Measurements on CdCl2 (R-3m) find a formation enthalpy of -391 kJ/mol (298 K, thermochemical tables). According to r2SCAN+rVV10, cadmium dichloride (R-3m, #166) has an energy of formation of -1.4 eV per atom.

At the HSEsol level, monoclinic Cu2GeS3 (Cc) shows an isotropic shear modulus of 37.7 GPa, an isotropic Young's modulus of 98.5 GPa, an isotropic Poisson's ratio of 0.307, an elastic constant C11 of 146 GPa, an elastic constant C12 of 58.2 GPa and an elastic constant C13 of 50.0 GPa.

Measurements on Ti2Ga (P63/mmc) find a = 4.514 Å (B8_2 (Ni2In type)). According to revTPSS, Ti2Ga (P63/mmc) has a lattice constant a of 4.483 Å and a lattice constant c of 5.408 Å.

As measured, CdS (P63mc) has a shear modulus of 15 GPa (hexagonal, polycrystal, 293 K), a Young's modulus of 42 GPa, a Poisson's ratio of 0.364 (isotropic average of measured elastic constants), a C11 of 90.7 GPa, a C12 of 52.12 GPa (quoted from Bolef et al.) and a C13 of 51 GPa. At the HSE06 level, wurtzite cadmium monosulfide (P6_3mc, #186) shows an isotropic shear modulus of 18.5 GPa, an isotropic Young's modulus of 50.2 GPa, an isotropic Poisson's ratio of 0.359, an elastic constant C11 of 85.4 GPa, an elastic constant C12 of 49.6 GPa and an elastic constant C13 of 42.3 GPa.

Experiment gives Tl2TeBr6 (P4/mnc) a volume of 33.10 Å³/atom (diffraction). According to BLYP, Tl2TeBr6 (P4/mnc, #128) (remark: it relaxed far from the starting structure) has a volume of 41 Å³ per atom.

In experiments on YFe3 (R-3m), a = 5.133, c = 24.6 Å (PuNi3 type). At the vdW-DF-cx level, YFe3 (R-3m, #166) shows a lattice constant a of 5.004 Å and a lattice constant c of 23.873 Å.

According to r2SCANh, dimanganese silicate (Pnma, #62) has a theoretical least direct gap of 3.41 eV.

According to MS2, strontium bismuth niobium oxide (Cmc2_1, #36) has an energy of formation of -2.3 eV per atom.

Experiment gives EuSe (Fm-3m) a bulk modulus of 48 GPa (cubic). At the HSE06 level, rock-salt europium monoselenide shows a bulk modulus of 44 GPa.

According to PBE0, pyrite-type manganese ditelluride (Pa-3, #205) has a theoretical band gap of 1.4 eV.

As measured, Pb2MnO4 (P-421c) has a volume of 14.98 Å³/atom (diffraction). At the PBE0 level, Pb2MnO4 (P-421c) shows a volume of 15 Å³ per atom.

According to BEEF-vdW, Ruddlesden-Popper Sr2TiO4 (I4/mmm) has a theoretical least direct gap of 2.17 eV.

At the revPBE level, K2AgIn3Se6 (C2/c, #15) shows a lattice constant a of 12.116 Å, a lattice constant b of 12.072 Å, a lattice constant c of 22.172 Å and a cell angle β of 98.18 degrees.

In the lab, K3B6O10Cl (R3m) shows a volume of 12.99 Å³/atom (296 K, diffraction). According to r2SCAN+D3, KBOC (R3m, #160) has a volume of 13 Å³ per atom.

At the B3LYP level, sanbornite (barium disilicate) shows an electronic permittivity of 2.51.

As measured, In2O3 (Ia-3) has a formation enthalpy of -907.1 kJ/mol, or -1.88 eV/atom (298 K). According to MS2, bixbyite diindium trioxide has an energy of formation of -1.6 eV per atom.